DFT results

tetragonal CrGeSbO<sub>6</sub> (P-42<sub>1</sub>m) by HSE06 -> theoretical bandgap 2.04 eV
tetragonal Ba<sub>2</sub>Cu<sub>2</sub>CoO<sub>2</sub>S<sub>2</sub> (I4/mmm) by HSE06 -> theoretical bandgap 2.36 eV
orthorhombic AlSbTe (Pnma) by r²SCAN+rVV10 -> theoretical bandgap 1.12 eV
orthorhombic CdBeSe<sub>2</sub> (Pna2<sub>1</sub>) by HSE06 -> theoretical bandgap 2.87 eV
hexagonal AgCd<sub>3</sub> (P-6m2) by r²SCAN -> theoretical bandgap 0.00 eV
tetragonal Ni<sub>24</sub>Ge<sub>8</sub>N (P4/mmm), non-spin-polarized by r²SCAN -> theoretical bandgap 0.00 eV
MnAl5 (P-62m) by r²SCAN -> theoretical bandgap 0.00 eV
monoclinic Mg<sub>2</sub>Cd<sub>2</sub>TeSe<sub>3</sub> (C2) by HSE06 -> theoretical bandgap 2.39 eV
pyrochlore lanthanum zirconate by an optimally tuned hybrid with spin-orbit coupling -> theoretical bandgap 6.19 eV
tetragonal ZnIn<sub>2</sub>SnP<sub>4</sub> (I-4) by HSE06 -> theoretical bandgap 1.51 eV
trigonal Li<sub>3</sub>ScO<sub>3</sub> (P-31m) by r²SCAN -> theoretical bandgap 4.76 eV
orthorhombic AuIn<sub>32</sub>As<sub>7</sub>P<sub>24</sub> (Cmm2) by HSE06 -> theoretical bandgap 0.64 eV
monoclinic Cu<sub>2</sub>ZnGeTeS<sub>3</sub> (Cm) by HSE06 -> theoretical bandgap 1.13 eV
tetragonal Cu<sub>16</sub>Fe<sub>7</sub>ScSn<sub>8</sub>Se<sub>32</sub> (I-42m) by HSE06 -> theoretical bandgap 0.00 eV
triclinic Ga<sub>7</sub>SbSi<sub>8</sub>O<sub>28</sub> (P1) by HSE06 -> theoretical bandgap 4.27 eV
monoclinic KNaZnP<sub>2</sub>O<sub>7</sub> (P2<sub>1</sub>/c) by r²SCAN -> theoretical bandgap 5.02 eV
MgHgSe2 (Pmn21) by G0W0 with spin-orbit coupling -> theoretical bandgap 1.50 eV
chalcopyrite zinc silicon arsenide (I-42d) by HSE06 -> theoretical bandgap 1.74 eV; vs measured: band gap 1.7 eV
Y4Ga2O9 (P21/c) by HSE06 -> theoretical bandgap 5.33 eV
trigonal Ti<sub>5</sub>Mn<sub>7</sub> (P-3m1) by r²SCAN -> theoretical bandgap 0.00 eV
monoclinic Hg<sub>2</sub>Sn<sub>3</sub>S<sub>8</sub> (C2/m) by HSE06+D3 -> theoretical bandgap 1.61 eV
monoclinic Ga<sub>24</sub>Ge<sub>5</sub>O<sub>46</sub>(CO<sub>2</sub>) (P2/m) by r²SCANh -> theoretical bandgap 3.21 eV
Hf2AlN MAX phase (P63/mmc) by TASK -> theoretical bandgap 0.00 eV
monoclinic RbLiNd<sub>2</sub>Mo<sub>4</sub>O<sub>16</sub> (C2/c) by HSE06 (remark: 4f levels left out) -> theoretical bandgap 4.80 eV